Computed values

Calculations on platinum substituting for titanium (Pt$_{Ti}$) in rutile (TiO$_2$) (substitution level 1/8) with HSE06 yield a computed widest gap near the Fermi level of 2.568 eV and a computed gap between filled and empty levels of 2.568 eV. In the lab, undoped TiO2 (rutile, P42/mnm) shows a band gap of 3.0 eV (direct). With RS-DDH, we obtain for FrNbOBr4 in C2 a computed widest gap near the Fermi level of 3.760 eV and a computed gap between filled and empty levels of 3.760 eV. With r2SCAN+rVV10, we obtain for a neutral vacancy on the indium sublattice (V$_{In}$) in LiCuIn$_2$Se$_4$ in #121 (32-atom simulation cell) (remark: doubtful: the moment doesn't fit the electron count, so bands are partly filled on this k-mesh) a computed widest gap near the Fermi level of 0.664 eV and a computed gap between filled and empty levels of 0.000 eV. Measurements on undoped LiCuIn2Se4 (alloy, I-42d) find a band gap of 1.5 eV. Calculations on mercury substituting for zinc (Hg$_{Zn}$) (site 2 of 4) in 8H-ZnS (dopant: Hg, 12.5%) with HISS yield a computed widest gap near the Fermi level of 2.541 eV and a computed gap between filled and empty levels of 2.541 eV. Measurements on undoped ZnS (8H, P63mc) find a band gap of 3.83 eV.